First-principles data

compound, space group, case, method, remark, result, experiment
NbWSe4, Cm, "sheet, 2 layers", rev-vdW-DF2, -, density of states within about 0.2 eV of the Fermi level 0.542 states/eV per atom, -
YHg, Pm3̄m, "(110) face, 10.4 Å film", DFT (PBEsol), doubtful, density of states within about 0.2 eV of the Fermi level 1.262 states/eV per atom, -
TiZrN₂, P4/mmm, "(110) face, 11.0 Å film", optB88-vdW, -, work function 2.73 eV, -
Si₆C₅Ge, Pmm2, "Ga on the Si site (Ga_Si) (site 2 of 4), 8.33% Ga", r2SCAN meta-GGA, -, lattice constant a 3.137 Å; lattice constant b 9.779 Å; lattice constant c 4.606 Å; mean distance from the doped site to its 3 nearest neighbours 1.993 Å; change in volume per atom 1.260 %, -
RuRh, P4/mmm, -, DFT (PBEsol), -, elastic Debye temperature 554.3 K, -
Co3NiB2, Fmm2, -, DFT (PBEsol), -, volume 8.4 Å³/atom, -
Au2In3Sn, R3m, -, PET-OMAD-S (machine-learned potential), -, volume 23.6 Å³/atom, -
A15 W, -, "(111) face, 5.5 Å film", PET-MAD-S 1.6 (machine-learned potential), -, surface energy 3.85 J/m2, W (Im-3m): mean surface energy 2.8 J/m² (solid-vapor surface)
GeSe, -, free-standing 2D crystal, DFT (PBEsol), -, electron affinity 3.42 eV, -
HfZr₂SnO₈, P1̄, -, optB88-vdW, doubtful: it includes the strain energy of another functional's geometry, formation energy -3.29 eV/atom, -
TiW₆, C2/m, "(110) face, 8.6 Å film", r2SCAN meta-GGA, doubtful: it includes the strain energy of another functional's geometry, surface energy 3.72 J/m2, -
Cs6TeSF2, Fm-3m, -, DFT (PBE), -, bulk modulus 16 GPa, -
Sc₂AlInN₄, P2/m, -, DFT-LDA, doubtful: it includes the strain energy of another functional's geometry, energy of mixing from Sc3InN4 and Al3InN4 in the R-3m structure 50.88 meV/atom, -
NbWS2Se2, P-6m2, "I substituting for Se, 1 in 8", SevenNet-l3i5 (machine-learned potential), doubtful: it includes the strain energy of another functional's geometry, substitution energy 1.21 eV, -
Ta₂GaAl, Pmmm, "(110) face, 9.3 Å film", DFT (PBE), -, density of states within about 0.2 eV of the Fermi level 0.583 states/eV per atom, -
ScInGaN₃, P3m1, "(112̄0) face, 9.5 Å film", DFT (PBEsol), -, electron affinity 4.47 eV, -
Si4Ge3C, P-43m, -, DFT (PBE), doubtful: it includes the strain energy of another functional's geometry, energy of mixing from SiC and SiGe in the F-43m structure 269.7 meV/atom, -
Ga₃PAsSb, Imm2, "(100) face, 6.0 Å film", DFT-LDA, -, surface energy 0.80 J/m2, -
GaBAs2, P-4m2, "Si substituting for B, 1 in 8", DFT (PBE), -, lattice constant a 3.755 Å; lattice constant c 5.437 Å; mean distance from the doped site to its 4 nearest neighbours 2.439 Å; change in volume per atom 3.025 %, -
Se, C2, -, DFT (PBE), doubtful, volume 28.9 Å³/atom, "Se (P21/c): volume 29.81 Å³/atom (299 K, diffraction)"
wurtzite CdSe, P6₃mc, "(112̄0) face, 8.6 Å film", PBE0@PBE, -, ionization energy 6.78 eV, "CdSe (wurtzite, P63mc): ionisation energy 6.5 eV"
BPS₄, I4̄, -, DFT (PBEsol), -, elastic constant C33 68.20 GPa; elastic constant C44 45.95 GPa; highest zone-centre vibration of the computed cell 673.3 cm⁻¹; Poisson's ratio (Hill average) 0.209; longitudinal speed of sound in a polycrystal 5.506 km/s; transverse speed of sound in a polycrystal 3.340 km/s, -
MnRuP₂, P2₁/m, "(001) face, 18.0 Å film", DFT (PBE), doubtful, work function 5.08 eV, -
WSSe, -, "neutral Se vacancy in a sheet, 36-atom cell", DFT (PBE), doubtful, electron affinity 3.91 eV, -
InGaSe₂, R3m, "free-standing 2D crystal, 2 layers", DFT-LDA, doubtful, ionization energy 5.94 eV, -
Bi₃SbO₄Br₄, -, free-standing 2D crystal, DFT-LDA, doubtful: it includes the strain energy of another functional's geometry, energy of mixing from BiOBr and SbOBr as such sheets -4.334 meV/atom, -
t-HfO₂, -, "(100) face, 16.0 Å film", DFT (PBEsol), -, electron affinity 1.87 eV, HfO2 (phase not stated): electron affinity 2.5 eV
IrCuAl2, P4/mmm, "(110) surface, 10.5 Å film", DFT (PBE), -, work function 4.67 eV, -
Ge₃Si₃N₈, C2, "neutral Ge antisite on the Si site (Ge_Si) (site 2 of 2), 28-atom cell, from the pure elements", PBE+rVV10L, doubtful: it includes the strain energy of another functional's geometry, formation energy 2.60 eV, -
LaIn₃, Pm3̄m, "(111) face, 5.5 Å film", DFT (PBE), -, work function 3.36 eV, -
alpha-LiGaO₂, -, "(112̄0) face, 4.4 Å film", HSE06@PBE, -, theoretical smallest direct gap 3.711 eV, "bulk LiGaO2 (orthorhombic, Pna21): band gap 5.6 eV"
MnCoPd₂, Pmmm, "(110) face, 8.9 Å film", revPBE, -, net magnetic moment 1.63 μB/atom, -